Computed values

Formula; Symmetry; Case; Theory; Remark; Average volume per atom [Å3/atom]; experimental value
ZrYGe; No. 139; -; PBEsol; -; 22; -
HfO2; P42/nmc; -; PBEsol; -; 11; HfO2 (P21/c): volume 11.53 Å³/atom (diffraction)
VNbZnO₆; No. 8; under uniaxial strain of -2% in the [100] direction; PBEsol; -; 11; -
Cd₄FeHf; No. 216; -; PBEsol; not the ground state; 19; -
Sc₂GeSe₄; No. 12; -; r²SCAN; -; 25; -
anti-CdCl2-type caesium oxide; -; (0001) plane strained biaxially by +3%; PBEsol; -; 35; unstrained Cs2O (R-3m): volume 33.10 Å³/atom (diffraction)
LuY₇C₃N; No. 160; at 4.5 GPa; PET-OMat-S (machine-learned potential); -; 21; -
NpBr3; P63/m; -; PBEsol; -; 29; volume 29.73 Å³/atom (diffraction)
body-centered cubic vanadium; -; (111) plane strained biaxially by +2%; PBEsol; -; 13; unstrained V (Im-3m): volume 13.86 Å³/atom (diffraction)
titanium(IV) sulfide; No. 194; -; r²SCAN+D3(BJ); -; 19; TiS2 (C2/m): volume 39.12 Å³/atom (diffraction)
FeSeO; No. 14; at 15 GPa; r²SCAN; -; 11; -
Sn₃InPd₂Ca₂; No. 8; -; PET-OMat-S (machine-learned potential); -; 24; -
GaInO₃; No. 36; (010) plane strained biaxially by -1%; r²SCAN+D3(BJ); -; 12; unstrained GaInO3 (P63/mmc): volume 11.42 Å³/atom (diffraction)
PdNiSn4; P4/mmm; +0.75% uniaxial strain along [001]; BLYP; -; 24; -
SrTl2P2; P63/mmc; -; LAK; -; 29; -
Sr2MgAsPO8; R3m; -; MACE-MPA-0 (machine-learned potential); -; 13; -
Au₁₂WMg₃; No. 123; -; EAM (force field); -; 18; -
WV₄C₄P; No. 166; -; PET-MAD-S 1.6 (machine-learned potential); -; 10; -
WZr₂Si₂; No. 127; (001) plane strained biaxially by +2.4%; TM; -; 17; -
GaPu; No. 139; under uniaxial strain of +2.25% in the [110] direction; PBEsol; -; 20; -
Al₈As₃Sb₅; No. 160; at 8 GPa; PBEsol; -; 24; -
ZnAg₂SiSSe₃; No. 8; Cm configuration, 67% heteroatomic pairs; PET-OMAD-S (machine-learned potential); -; 23; -
D019 InTi₃; No. 194; -; LAK; -; 19; -
CuIrTi₆; No. 200; -; r²SCAN; -; 16; -